DFT results

compound  space group  system  theory  remark  result  experimental value
Hf4ZnSnN2  P-6m2  -  r2SCAN meta-GGA  -  density of states within about 0.4 eV of the Fermi level 0.331 states/eV per atom  -
NdAl2Ge2  P-3m1  (11-20) surface, 4.2 Å film  SevenNet-l3i5 (machine-learned potential)  -  surface energy 0.75 J/m²  -
tetragonal Sc$_4$Co$_3$Zn  P4/mmm, tetragonal  Cd at the Zn position, 1 in 4  r2SCAN+rVV10  -  density of states within about 0.4 eV of the Fermi level 0.492 states/eV per atom; spin polarisation near the Fermi level 19.74 %; largest spin moment on one atom 1.234 μB  -
Nb2Sn3  Cmce  -  PET-OMat-S (machine-learned potential)  -  shear modulus (Hill average) 48.29 GPa; Young's modulus (Hill average) 125.8 GPa; Poisson's ratio (Hill average) 0.303; longitudinal speed of sound in a polycrystal 4.553 km/s; transverse speed of sound in a polycrystal 2.421 km/s; elastic Debye temperature 288.1 K  -
HfTa$_2$TiSe$_8$  -  P at the Se position (site 1 of 8) in a sheet, 1 in 32  r2SCAN meta-GGA  doubtful: the cells may differ in a second way, such as a distortion that only some of them made, so their differences needn't come from the stated change  density of states within about 0.4 eV of the Fermi level 0.315 states/eV per atom  -
monoclinic Ac$_4$CoCl$_5$  C2/m, monoclinic  neutral Cl vacancy (6-fold site), 30-atom cell  DFT (PBEsol)  -  density of states within about 0.4 eV of the Fermi level 0.443 states/eV per atom  -
monoclinic Hf$_3$PtS$_4$Te$_4$  P2/m, monoclinic  isolated sheet, 1 layer  DFT-LDA  doubtful  work function 5.13 eV  -
monoclinic Ca$_3$LaTi$_4$O$_{12}$  Pm, monoclinic  F at the O position (site 4 of 8), 1 in 24  N12  -  density of states within about 0.4 eV of the Fermi level 0.304 states/eV per atom  -
orthorhombic La$_2$STe$_2$  Cmc2$_1$, orthorhombic  Bi at the Te position (10-fold site), 1 in 12  DFT-LDA  -  calculated gap between filled and empty levels 0.237 eV  -
trigonal CaYPd$_8$B$_2$  P$\bar{3}$1m, trigonal  neutral Pd vacancy (12-fold site), 36-atom cell  DFT-LDA  -  density of states within about 0.4 eV of the Fermi level 0.311 states/eV per atom  -
orthorhombic Sc$_3$Te$_4$  Pbam, orthorhombic  S at the Te position (4-fold site), 1 in 16  PET-OMat-S (machine-learned potential)  -  substitution energy -0.92 eV  -
tetragonal BaCuSeF(100) surface  P4/nmm, tetragonal  8.3 Å film  r2SCAN meta-GGA  -  ionization potential 3.44 eV  BaCuSeF (P4/nmm): ionisation energy = 5.17 eV (film, XPS/UPS)
HgZn5S4Te2  R3  -  HSE06 hybrid DFT  -  calculated widest gap near the Fermi level 1.550 eV; calculated gap between filled and empty levels 1.550 eV  -
tetragonal Ba$_2$Mg$_3$In$_4$Al  P$\bar{4}$m2, tetragonal  Pb at the In position (site 3 of 3), 1 in 16  PET-MAD-S 1.6 (machine-learned potential)  -  substitution energy -0.17 eV  -
211 MAX phase Nb$_2$AlC  -  Y at the Nb position, 1 in 16  mBEEF  doubtful: it includes the strain energy of another functional's geometry  substitution energy 0.95 eV  -
CrAuF6  R-3  Mn substituting for Cr, 1 in 4  r2SCAN+rVV10  -  net spin moment of the cell 5 μB; largest spin moment on one atom 2.661 μB  -
hexagonal CaLaPd$_4$Ga$_2$(11$\bar{2}$0) surface  P$\bar{6}$m2, hexagonal  6.5 Å film  WC  doubtful: it includes the strain energy of another functional's geometry  surface energy 1.25 J/m²  -
tetragonal platinum(II) sulfide (PtS)  P4$_2$/m, tetragonal  Co at the Pt position (site 3 of 3), 6.25% Co  r2SCAN+rVV10  -  net spin moment of the cell 1 μB; largest spin moment on one atom 1.107 μB  -
Heusler TiCo$_2$Ge(110) surface  -  8.2 Å film  r2SCAN meta-GGA  doubtful  work function 4.38 eV  -
orthorhombic RhIn$_2$S$_4$  Imma, orthorhombic  neutral In self-interstitial, 28-atom cell  WC  -  density of states within about 0.4 eV of the Fermi level 0.192 states/eV per atom  -
orthorhombic strontium zinc oxide (SrZnO$_2$)  Pna2$_1$, orthorhombic  N at the O position (site 1 of 2), 1 in 16  PBEsol+D3(BJ)  doubtful: it includes the strain energy of another functional's geometry  substitution energy 4.70 eV  -
orthorhombic Hg$_2$Zn$_3$Se$_4$Te(010) surface  Imm2, orthorhombic  8.4 Å film  HSE06 hybrid DFT  -  calculated smallest direct gap 1.284 eV  -
Sn4Ge6SiC  Cm  -  r2SCAN meta-GGA  -  density 5.482 g/cm³; mean distance to the nearest neighbour 2.313 Å; lattice constant a 7.073 Å; lattice constant b 12.24 Å; lattice constant c 7.068 Å; β of the conventional cell 109.7 °  -
ζ′-Au$_5$Sn  -  Pt at the Sn position, 25% Pt  WC  doubtful  density of states within about 0.4 eV of the Fermi level 0.365 states/eV per atom  -
CaRh3O4  Pm-3n  F substituting for O, 1 in 16  rMS-RPBEl  doubtful: it includes the strain energy of another functional's geometry  substitution energy -0.12 eV  -
rhombohedral Pb$_2$HfZrO$_6$  R$\bar{3}$, rhombohedral  -  HSE06+BSE  -  reflectance at 589 nm 21.04 %; refractive index at 589 nm 2.695  -
hexagonal BeY$_3$CrS$_7$  P6$_3$, hexagonal  Sb at the S position (site 2 of 3), 1 in 14  DFT (PBEsol)  not the ground state  calculated gap between filled and empty levels 0.000 eV  -
Y3RhSi3  P-1  neutral Si vacancy (next to 3 Rh, 1 Si and 5 Y), 28-atom cell, from the pure elements  DFT (PBEsol)  -  defect formation energy 2.91 eV  -
orthorhombic Sr$_4$Zn$_3$Ge  Pmm2, orthorhombic  neutral Ge vacancy, 32-atom cell  r2SCAN meta-GGA  -  density of states within about 0.4 eV of the Fermi level 0.714 states/eV per atom  -
Ti  P6/mmm  (10-11) surface, 11.4 Å film  SevenNet-l3i5 (machine-learned potential)  doubtful  surface energy 0.95 J/m²  Ti (P63/mmc): mean surface energy = 1.7 J/m²
monoclinic GaAl$_6$As$_6$Sb  Cm, monoclinic  neutral As antisite on the Al site (site 2 of 6), 42-atom cell, from the pure elements  r2SCAN+D3(BJ)  doubtful: it includes the strain energy of another functional's geometry  defect formation energy 2.41 eV  -
hexagonal KHfBr$_3$  P6$_3$/mmc, hexagonal  -  HSE06 hybrid DFT  -  density of states within about 0.4 eV of the Fermi level 0.280 states/eV per atom  -